First-principles data

formula & symmetry & case & functional & remark & result & experiment \\
\hline
IrPTe & No. 14 & - & HSE06 & - & calculated minimum direct band gap 1.686 eV & - \\
ordered Rb₀.₅K₀.₅CO & No. 63 & +3% uniaxial strain parallel to [010] & DD-r²SCANH & - & calculated minimum direct band gap 5.107 eV & - \\
MoSe₆TaTi & No. 156 & - & rVV10 & without LO-TO splitting & highest-frequency Γ mode without LO–TO splitting 309 cm⁻¹ & - \\
CeCo₂Si₂ & No. 139 & - & PBEsol & - & volume 14.7 Å³/atom & volume = 15.34 Å³/atom (diffraction) \\
Te₄V₅ & No. 87 & pressurized to 6 GPa & BEEF-vdW & doubtful: the result may owe much to the strain of another method's geometry & mean density of states in a window of roughly ±0.2 eV centred on E_F 0.643 states/eV per atom; spin polarization near E_F -8.66 %; maximum atom-resolved spin moment 0.133 μ_B & - \\
Be₂Cd₃STe₄ & No. 8 & - & PBEsol & - & volume 26.8 Å³/atom & - \\
Lu₃O & No. 193 & (101̄0) biaxial strain, ε = -1.6% & HSE06 & - & mean density of states in a window of roughly ±0.2 eV centred on E_F 0.650 states/eV per atom; strain energy 4.868 meV/atom; average of the two in-plane principal stresses (tension taken as positive) -2.275 GPa & - \\
PoBiBr & P3m1 & +1% uniaxial strain along [11-20] & PBE0 & - & strong-absorption onset (α = 10 μm⁻¹) 2.496 eV; spectral reflectance at 589 nm 33.96 %; refractive index at 589 nm 3.791; extinction coefficient at 589 nm 0.097; refractive index at 193 nm 0.551; extinction coefficient at 193 nm 1.984 & - \\